Simulation summary

Compound	Space group	Case	experiment	Functional	Result
LiFeP	P4/nmm, #129	-	-	GGA-PBEsol	density of states within about 0.2 eV of the Fermi level 0.523 states/eV per atom
SnSSe	R3m, #160	+0.8% uniaxial strain parallel to [1-100]	-	GGA-PBE	energy relative to the unstrained cell 0.295 meV/atom; uniaxial stress, positive in tension 0.440 GPa
HfZr2N3	I4/mmm, #139	(100) in-plane biaxial strain of -2%	-	PET-MAD-S 1.6 (machine-learned potential)	energy relative to the unstrained cell 12.79 meV/atom; mean in-plane stress, positive in tension -8.794 GPa
FePdAs2Se2	P2_1, #4	-	-	PET-OMAD-S (machine-learned potential)	volume 17 Å³/atom
4H-germanium	P6_3/mmc, #194	external pressure of 8 GPa	Ge (Fd-3m) at ambient pressure: volume = 22.64 Å³/atom (298 K, diffraction)	GGA-PBEsol	volume 21 Å³/atom
tantalum(IV) carbide	F-43m, #216	-	TaC (B1, Fm-3m): shear modulus = 220 GPa (300 K); TaC (Fm-3m): Young's modulus = 538 GPa (polycrystal, 298 K, C/Ta 0.994, adjusted to zero porosity)	GGA-PBEsol	density of states within about 0.2 eV of the Fermi level 0.361 states/eV per atom; mean Fermi velocity 6.931 10⁵ m/s; shear modulus (Hill average) 81.73 GPa; Young's modulus (Hill average) 219.9 GPa; energy relative to the rocksalt structure 623.8 meV/atom
dimagnesium plumbide	Fm-3m, #225	-2% uniaxial strain parallel to [110]	-	PET-OMat-S (machine-learned potential)	lowest optical phonon at the zone centre (negative if imaginary) 158.2 cm⁻¹
beta-trisilicon tetranitride	P6_3/m, #176	(11-20) in-plane biaxial strain of +1.5%	Si3N4 (amorphous): electron mass = 0.5 m_e (film, approximate value)	GFN1-xTB (tight binding)	electron effective mass 1.34 m_e